DFT results

- HfBrCl [C2/m]: r²SCAN+rVV10 formation energy -1.55 eV per atom
- Cs$_{2}$BaGe$_{4}$ [P3m1]: r²SCAN formation energy -0.27 eV per atom
- K$_{2}$VSe$_{3}$ [Cmc2$_{1}$]: GGA-PBE formation energy -1.00 eV per atom
- R-Nb$_{2}$O$_{5}$: r²SCAN+rVV10 formation energy -2.90 eV per atom; vs experiment: Nb2O5 (Ta2O5 type): formation enthalpy = -1904 kJ/mol (298 K)
- Zr6As2O [C2/m]: r²SCAN formation energy -1.33 eV per atom
- Cs$_{7}$I$_{6}$ [R$\bar{3}$]: r²SCAN formation energy -1.62 eV per atom
- YMgAl [P$\bar{6}$2m]: GGA-PBE formation energy -0.34 eV per atom
- Mn$_{2}$CrCl$_{6}$ [C2/m]: r²SCAN+U formation energy -1.53 eV per atom
- Na2CoSe2 [Ibam]: r²SCAN formation energy -0.91 eV per atom
- BaPbF$_{6}$ [R$\bar{3}$m]: PBE0 formation energy -2.81 eV per atom
- BaCa$_{2}$Bi$_{2}$ [P$\bar{3}$m1]: r²SCAN+rVV10 formation energy -1.13 eV per atom
- GdCu2Sn2 [P4/nmm]: r²SCAN formation energy -0.37 eV per atom
- YVGe [I4/mmm]: r²SCAN formation energy -0.60 eV per atom
- BaTe [P6$_{3}$/mmc]: GGA-PBE formation energy -1.78 eV per atom; vs experiment: BaTe (Fm-3m): formation enthalpy = -269.6 kJ/mol
- LiNdBi$_{6}$ [Fm$\bar{3}$m]: r²SCAN formation energy -0.28 eV per atom
- NaMnAs [P4/nmm]: HSE formation energy -0.67 eV per atom
- BaHg2As2 [P-3m1]: GGA-PBE formation energy -0.46 eV per atom
- M'-type LuTaO$_{4}$: r²SCAN formation energy -3.52 eV per atom
- Ac$_{6}$RuI$_{10}$ [P$\bar{1}$]: r²SCAN+rVV10 formation energy -1.49 eV per atom
- Co$_{2}$Be$_{7}$Si$_{2}$ [P3m1]: r²SCAN formation energy -0.17 eV per atom
- RaPt [P6$_{3}$/mmc]: r²SCAN formation energy -0.76 eV per atom
- LaPtSn [Imm2]: r²SCAN formation energy -1.13 eV per atom
- LiClO$_{4}$ [Pnma]: r²SCAN0 formation energy -0.62 eV per atom; vs experiment: formation enthalpy = -381 kJ/mol (298.15 K, evaluated thermochemical table)
- Cs$_{2}$AlH$_{3}$ [Cmcm]: r²SCAN formation energy -0.25 eV per atom